Simulation summary

According to BEEF-vdW, CaMn2O4 marokite has a calculated band gap of 1.88 eV.

According to r²SCAN+D4, monoclinic AgAuTe4 (P2/c, #13) has a formation energy of -0.08 eV/atom.

At the DD-r²SCANH with spin-orbit coupling level, wurtzite CdSe (P63mc) (on the r2SCAN+rVV10 structure) shows a calculated least direct gap of 1.84 eV. Experiment gives it a band gap of 1.7 eV (bulk).

At the vdW-DF2 level, germanium shows an isotropic shear modulus of 34.2 GPa, an isotropic Young's modulus of 80.9 GPa, an isotropic Poisson's ratio of 0.181, an elastic constant C11 of 76.8 GPa, an elastic constant C12 of 24.9 GPa and an elastic constant C13 of 24.9 GPa. Measurements on it find a shear modulus of 54.8 GPa, a Young's modulus of 131.6 GPa (isotropic aggregate from single-crystal data), a Poisson's ratio of 0.278 (close to -s12/s11, cube-axis value), a C11 of 128.5 GPa (single crystal, 298 K, adiabatic) and a C12 of 48.3 GPa (single crystal, 300 K).

According to vdW-DF2, ThCr2Si2-type LaPd2As2 has a lattice constant a of 4.534 Å and a lattice constant c of 10.786 Å.

According to r²SCAN0, alpha-molybdenum disilicide has a volume of 13.1 Å³/atom. When it is measured, the volume is 13.42 Å³/atom (diffraction).

At the DFT-r2SCAN level, tephroite (manganese(II) orthosilicate) shows a volume of 11.5 Å³/atom. As measured, it has a volume of 11.62 Å³/atom (diffraction).

At the BLYP level, magnesia shows a highest phonon at Γ with LO-TO splitting of 675 cm⁻¹ and a LO phonon at Γ of 675 cm⁻¹. Experiment gives it a zone-centre LO phonon of 728 cm⁻¹.

According to rVV10, Al2W3O12 (Pbcn) has a calculated band gap of 4.37 eV.

At the PBE0 level, monoclinic W10O29 (P2/m, #10) shows a volume of 13.7 Å³/atom. Experimentally, W10O29 (P2/m) has a volume of 13.67 Å³/atom (diffraction).

According to HSE06+D3, monoclinic cadmium tetraphosphide (P21/c, #14) has a calculated least direct gap of 1.00 eV. When it is measured, the band gap is 1.15 eV (monoclinic, polycrystal, thermal gap from electrical measurements, resistivity and Hall constant).

At the r²SCAN+rVV10, Reuss's bound at 300 K level, cubic ytterbium monotelluride (Fm-3m, #225) shows a bulk modulus of 43 GPa. As measured, YbTe (Fm-3m) has a bulk modulus of 46 GPa (powder, high-pressure X-ray diffraction).

According to r²SCAN0, MoPt2-type VPt2 (Immm) has a lattice constant a of 2.739 Å, a lattice constant b of 3.821 Å and a lattice constant c of 8.429 Å. Measurements on VPt2 (Immm) find a = 2.73, b = 3.8, c = 8.323 Å (diffraction, on the paper's own axes).

At the r²SCAN+D3 level, 1T-PtS2 (P-3m1) shows a volume of 18.5 Å³/atom. Measurements on it find a volume of 18.26 Å³/atom (diffraction).

At the vdW-DF-cx level, stage-1 rubidium graphite shows a volume of 13.2 Å³/atom.

At the revPBE+D3 level, corundum-type Mg4Ta2O9 (P-3c1) (remark: the highest of several in any direction) shows a LO phonon at Γ of 794 cm⁻¹.